DFT results

compound & symmetry & case & theory & remark & result & experiment \\
\hline
Pb3SnMgTe5 & R3m & - & r²SCAN & - & V/N 32.7 Å^3/atom & - \\
HgCuBrI & P3m1 & - & r²SCAN & - & density of states N(E) averaged over approximately E_F ± 0.2 eV 0.945 states/eV per atom; mean magnitude of the group velocity on the Fermi surface 1.982 10⁵ m/s & - \\
Zr4PdNi & I422 & - & PBEsol & without LO-TO splitting & highest-frequency Γ mode without LO–TO splitting 240 cm⁻¹ & - \\
SrCu2SiS4 & I-42m & - & LDA & - & formation energy from the elements -1.01 eV/atom & - \\
fluorite-type NiSi2 & - & under biaxial strain of +1.5% in the (001) plane & r²SCAN & - & crystal density 4.850 g/cm^3; mean nearest-neighbor separation 2.338 angstrom; shortest Ni nearest-neighbour distance 2.338 angstrom; longest Ni–X distance (X = first-shell neighbor) 2.338 angstrom; lattice strain Δd/d_0 of the (001) planes -2.126 % & unstrained NiSi2 (cubic, Fm-3m): density 4.83 g/cm³ (298 K) \\
Hf2Ir2Co2GaAl & P-4m2 & -2.4% (001) biaxial strain, out-of-plane dimension fixed & r²SCAN & - & density of states N(E) averaged over approximately E_F ± 0.2 eV 0.238 states/eV per atom; spin polarization near the Fermi level 99.70 %; maximum spin magnetic moment on a single atom 1.186 Bohr magnetons & - \\
C14H14Cl2HgN2O & P-1 & - & vdW-DF3-opt1 & doubtful & effective mass of electrons 3.49 m_0 & - \\
Ba7In3O2 & Cmmm & - & r²SCAN & - & Debye temperature (elastic) 187.4 K & - \\
HoPo & I4/mmm & under biaxial strain of +1% in the (001) plane & PBEsol & doubtful & density of states N(E) averaged over approximately E_F ± 0.4 eV 2.540 states/eV per atom; E_strain 2.340 meV per atom; mean in-plane stress σ_∥ (positive = tensile) 1.111 GPa & - \\
Li4Ba2SrCaP4 & C2/m & +0.75% uniaxial strain along [100] & HSE06 & - & unit cell dimension a 18.08 angstrom; lattice parameter b 4.403 angstrom; unit-cell parameter c 7.650 angstrom; crystal density 3.343 g/cm^3; mean nearest-neighbor separation 2.751 angstrom; shortest Li nearest-neighbour distance 2.510 angstrom & - \\
RhCu2 & Cmcm & - & PBEsol & - & V/N 12.2 Å^3/atom & - \\
CSe2 & Pbcn & - & HSE06+D3 & - & calculated direct band gap 3.133 eV; harmonic mean of the directional hole effective masses 0.923 m_0 & - \\
Al2SiSe & I-42d & at 4 gigapascals & GW (G0W0 from HSE06) & - & calculated direct band gap 2.099 eV & - \\
Ca3Cu2O4Cl2 & I4/mmm & +2% biaxial strain in the (100) plane, other dimensions held & PBEsol & - & density of states N(E) averaged over approximately E_F ± 0.4 eV 0.153 states/eV per atom; E_strain 5.112 meV per atom; mean in-plane stress σ_∥ (positive = tensile) 3.039 GPa & - \\
4H-Ge & - & uniaxial strain ∥ [0001]: +2% & Tersoff (force field) & - & V/N 22.9 Å^3/atom & unstrained Ge (Fd-3m): volume 22.63 Å³/atom (diffraction) \\
Ga2S3 & I4_1md & uniaxial strain ∥ [001]: -2% & mBJ & - & harmonic mean of the directional hole effective masses 0.919 m_0 & - \\